Formula, Space group, System, measured, Functional, Remark, Result
NdZn4, Cmcm, -, -, r2SCAN meta-GGA, -, energy of formation -0.38 eV per atom
(100) cubic K₆Mg₃As₄S₁₄ surface, #199, -, -, r2SCAN meta-GGA, perhaps lowered by a distortion, surface energy 0.49 J/m²
NbOF, P63mc, -, -, DD-RSH-CAM with spin-orbit coupling, -, computed band gap 2.01 eV
triclinic Cu₇AgP₁₆, #1, -, -, r2SCAN meta-GGA, -, net moment 0.00 μB per atom
SeOF2, Pca21, -, -, r²SCAN+D4, -, net moment 0.00 μB per atom
TiSnF6, R-3, -, -, r2SCAN meta-GGA, -, bulk modulus 10 GPa
RaNiO3, Imma, -, -, HSE06 hybrid DFT, -, energy of formation -1.57 eV per atom
rhombohedral Zr₇NbW, #146, spin-orbit: if heavy, -, "Eliashberg theory (on r²SCAN's linear response, with PBEsol's spin-orbit correction)", -, "superconducting temperature by isotropic Eliashberg theory 4.8 K; superconducting temperature by anisotropic Eliashberg theory in r2SCAN, with any correction for spin-orbit coupling 4.7 K; electron-phonon coupling λ 0.81; logarithmic mean energy of the phonons that couple in r2SCAN, with any correction for spin-orbit coupling 11.4 meV; Sommerfeld coefficient γ in r2SCAN, with any correction for spin-orbit coupling 34.46 mJ/(mol K²); London penetration depth without defects in r2SCAN, with any correction for spin-orbit coupling 87 nm"
orthorhombic Cs₃BiTe₃, #62, -, -, r²SCAN+rVV10, -, lattice thermal conductivity in its best direction at 300 K by the Boltzmann equation in r2SCAN 0.27 W/(m K)
(331) D03 Fe₃Ni surface, -, -, -, r2SCAN meta-GGA, -, surface energy 2.50 J/m²
Li3Mg2ZnAs3, I-4m2, -, -, DD-RSH-CAM with spin-orbit coupling, -, computed band gap 1.64 eV
(01-13) trigonal Sn₃AsTe₂ surface, #164, -, -, r²SCAN+rVV10, -, surface energy 0.42 J/m²
orthorhombic Mg₂GeSiN₄, #31, temperature: 300, -, "Boltzmann equation in PET-MAD, on a structure that the potential relaxed and DFT didn't", -, share of the lattice thermal conductivity that is tunnelling between modes at 300 K by the Boltzmann equation in a learned potential 0.30 %; share of the heat-carrying phonons' scattering that is by four-phonon collisions at 300 K by the Boltzmann equation in a learned potential 1.7 %; free path beyond which half of the heat is carried at 300 K by the Boltzmann equation in a learned potential 272.6 nm; lattice thermal conductivity along a at 300 K by the Boltzmann equation in a learned potential 71.33 W/(m K); lattice thermal conductivity along b at 300 K by the Boltzmann equation in a learned potential 46.99 W/(m K); lattice thermal conductivity along c at 300 K by the Boltzmann equation in a learned potential 66.79 W/(m K)
Mg5Ag2Sb4, P-42m, (212) surface, -, r2SCAN meta-GGA, -, surface energy 0.43 J/m²
cubic strontium molybdate(IV), #221, -, -, r2SCAN meta-GGA, -, ratio of the second-greatest to the greatest of the three principal plasma energies 0.40; share of sunlight that a flat surface absorbs 46 %; transmittance of daylight through a film 10 nm thick 73 %; plasmonic quality −ε1/ε2 at 633 nm 1.22; reflectance at 633 nm 66 %; mean ε2 of the transitions between bands from 800 to 2500 nm 7.0
(11-20) hexagonal RbAg₃Au₂ surface, #191, -, -, r2SCAN meta-GGA, -, work function 3.46 eV
B1 zirconium nitride, -, -, "ZrN (Fm-3m): plasma energy = 8.07 eV (film, 295 K, Drude-Lorentz fit to published optical spectra)", DFT (PBEsol), -, phonon-limited resistivity at 300 K along the best direction 11.10 μΩ cm; ratio of the highest to the lowest resistivity by direction 1.00; phonon-limited resistivity at 77 K by Ziman's formula 0.92 μΩ cm; rise of the phonon-limited resistivity with temperature at 300 K 0.436 % per K; Drude lifetime of the electrons at 300 K 5.5 fs; plasma energy in PBEsol 8.92 eV
HgGaAlGeAs4, I-4, "wavelength: 940, thickness: 600, diameter: 5, bias: 1.2, gap: G0W0, bands: hse06", -, "a photodiode's simulation (drift-diffusion, with G0W0's gap, HSE06's carriers and r²SCAN's spectrum)", -, photodiode bandwidth 70.02 GHz; quantum efficiency at 940 nm 83 %; bandwidth-efficiency product 58.38 GHz; saturation current density 26201.2 A/cm²
tetragonal K₂SrV₄O₁₂, #125, -, -, r2SCAN meta-GGA, -, electronic permittivity by r2SCAN 3.08
tetragonal Fe₃Se, #129, -, -, r2SCAN meta-GGA, -, density 6.45 g/cm³; cohesive energy 4.21 eV/atom; states at Fermi level 0.548 per eV per atom
(001) monoclinic Al₄Ge₃O₁₂ surface, #12, -, -, r2SCAN meta-GGA, -, surface energy 0.98 J/m²
rhombohedral germanium telluride, -, -, bulk modulus = 49.9 GPa, r²SCAN+rVV10, -, bulk modulus 37 GPa
tetragonal ZnGaAlSiAs₄, #82, -, -, r²SCANh, -, computed band gap 2.04 eV
(110) tetragonal MgHf₉Ga₂Sb₄ surface, #121, -, -, r²SCAN+rVV10, -, surface energy 1.69 J/m²
SiAs, R3m, -, "SiAs (C2/m): band gap = 1.45 eV (powder, diffuse reflectance)", HSE06 hybrid DFT, -, computed least direct gap 2.35 eV
Li2BC11, Pmm2, spin-orbit: if heavy, -, isotropic Eliashberg theory in r²SCAN, -, "superconducting temperature by isotropic Eliashberg theory in r2SCAN, with any correction for spin-orbit coupling 0.0 K"
HfSnGeS4, Pnma, (001) surface, -, r²SCAN+rVV10, -, ionization potential 4.84 eV
Zn2Ni3O8, C2/m, -, -, Boltzmann equation in r²SCAN+U, -, "share of the lattice thermal conductivity that is tunnelling between modes at 300 K by the Boltzmann equation in r2SCAN+U 1.75 %; ratio of the best direction's lattice thermal conductivity to the worst's at 300 K by the Boltzmann equation in r2SCAN+U 1.75; lattice thermal conductivity in its worst direction at 300 K by the Boltzmann equation in r2SCAN+U 12.72 W/(m K); mean width of the phonons, as a share of their frequency, at 300 K by the Boltzmann equation in r2SCAN+U 1.10 %; mean lattice thermal conductivity at 300 K by the Boltzmann equation in r2SCAN+U 17.47 W/(m K)"
rhombohedral Mg₄GeTe₅, #166, -, -, r²SCAN+rVV10, -, bulk modulus 52 GPa
KNaIn2O4, R-3m, -, -, r2SCAN meta-GGA, -, shear modulus 59 GPa; Young's modulus 148 GPa
GaTi3Ge3TaO16, Cmmm, -, -, HSE06 hybrid DFT, -, computed band gap 3.48 eV
cubic Sc₃CdO, #221, -, -, r2SCAN meta-GGA, -, shear modulus 78 GPa; Young's modulus 188 GPa